First-principles data

When Au3AsS3 in R3c is calculated with SevenNet-0 (machine-learned potential), the cell volume per atom is 24.0 A^3/atom.
When ordered Nb0.5Ta0.5C in P4/mmm, tetragonal is calculated with DFT (PBE), the enthalpy of formation is -0.65 eV per atom.
When COTiZn in R3m, rhombohedral ((10-10)-plane biaxial strain: +1.5%) is calculated with DFT (PBE) (remark: without LO-TO splitting), the top zone-centre optical mode is 723 cm⁻¹.
When Hf3Pt in P63/mmc (at 5 GPa) is calculated with DFT-LDA, the average DOS within approximately ±0.2 eV of the Fermi level is 0.997 states/eV per atom.
When CdPbSSe in Pmm2, orthorhombic is calculated with DFT (r2SCAN), the me* is 0.45 mₑ.
We ran DFT (PBE) on ordered Cd0.8Hg0.2Se in I-4, tetragonal and found that its bulk modulus K is 46 GPa.
We ran HSE03 on N2OTi2 in Cmc2_1, orthorhombic (+1% uniaxial strain parallel to [100]) and found that its calculated Eg (direct) is 3.075 eV.
We ran MACE-MPA-0 (machine-learned potential) on ordered Ga0.6In0.4N in R-3m, rhombohedral and found that its cell volume per atom is 11.0 A^3/atom.
We ran PET-MAD-S 1.6 (machine-learned potential) on ordered W0.375Mo0.625N in P-6m2, hexagonal (external pressure of 8 GPa) and found that its cell volume per atom is 9.8 A^3/atom.
When O4TiV in I-4m2, tetragonal (initial structure: I-4m2) is calculated with DFT (PBE), the a-axis length is 3.771 Å, the lattice constant c is 9.576 Å, the D_calc is 3.970 g/cm^3, the mean nearest-neighbour (NN) spacing is 1.929 Å and the minimum distance from V to any other atom is 1.922 Å.
We ran r2SCAN+rVV10 on HfO6Pb2Ru in C2/m, monoclinic (remark: doubtful: it includes the strain energy of another functional's geometry) and found that its enthalpy of formation is -2.08 eV per atom.
We ran DFT (PBE) on willemite-II trisilicon tetranitride (uniaxial [111] strain of +2.4%, laterally clamped) and found that its mean nearest-neighbour (NN) spacing is 1.763 Å, its minimum distance from Si to its nearest neighbors is 1.761 Å and its largest Si–ligand distance in the first coordination shell is 1.778 Å.
We ran DFT (PBEsol) on N2Rb in I4/mmm, tetragonal (+1.5% (100) biaxial strain, out-of-plane dimension fixed) and found that its mean nearest-neighbour (NN) spacing is 1.744 Å, its minimum distance from N to its nearest neighbors is 1.175 Å and its largest N–ligand distance in the first coordination shell is 1.175 Å.
In experiments on AlAg (R-3m), the volume is 17.18 Å³/atom (diffraction). When AlAg in Pm-3m is calculated with MACE-MPA-0 (machine-learned potential), the cell volume per atom is 16.9 A^3/atom.
When N3Ti2Zr in I4/mmm, tetragonal ((001)-plane biaxial strain: -2%) is calculated with DFT (PBEsol), the lowest zone-center optical phonon frequency (negative if imaginary) is 174.2 cm⁻¹.
When Mg2PdAg in P4/mmm (+2.4% biaxial strain in the (110) plane) is calculated with PET-OMat-S (machine-learned potential), the lowest zone-center optical phonon frequency (negative if imaginary) is 79.72 cm⁻¹.
When AlAs3In2 in I-4m2, tetragonal ((110)-plane biaxial strain: -3.6%) is calculated with PET-OMat-S (machine-learned potential), the cell volume per atom is 26.4 A^3/atom.
We ran DFT (PBEsol) on Ba2LaCu2TlO7 in Pmm2 (+1% uniaxial strain along [001]) and found that its cell volume per atom is 14.6 A^3/atom.
When half-Heusler LuNiSb is calculated with DFT (r2SCAN), the enthalpy of formation is -0.96 eV per atom.
When Li2FeTe2 in P-4m2 (-1% biaxial strain in the (001) plane) is calculated with DFT (PBE) (remark: not the ground state), the a-axis length is 4.365 Å, the lattice constant c is 6.725 Å, the D_calc is 4.210 g/cm^3, the mean nearest-neighbour (NN) spacing is 2.722 Å, the minimum distance from Li to its nearest neighbors is 2.700 Å and the largest Li–ligand distance in the first coordination shell is 2.812 Å.
When ordered BaSi1.5Ge0.5 in C222, orthorhombic is calculated with DFT (PBEsol), the D_calc is 4.684 g/cm^3, the mean nearest-neighbour (NN) spacing is 2.681 Å, the a-axis length is 6.559 Å, the cell parameter along the b axis is 14.21 Å and the lattice constant c is 6.564 Å.
When LiInO2 (lithium indate) in P4/nmm, tetragonal ((001)-plane biaxial strain: +0.75%) is calculated with PBE+D3(BJ), the strain component in the direction normal to (001) is -0.493 %.
We ran DFT (r2SCAN) on fluorite-type cobalt disilicide in Fm-3m, cubic and found that its average DOS within approximately ±0.2 eV of the Fermi level is 0.323 states/eV per atom and its average Fermi velocity is 7.883 10⁵ m/s.
We ran LDA+SOC on CuZr in Pm-3m (+1% biaxial strain in the (111) plane) and found that its average Fermi velocity is 2.970 10⁵ m/s.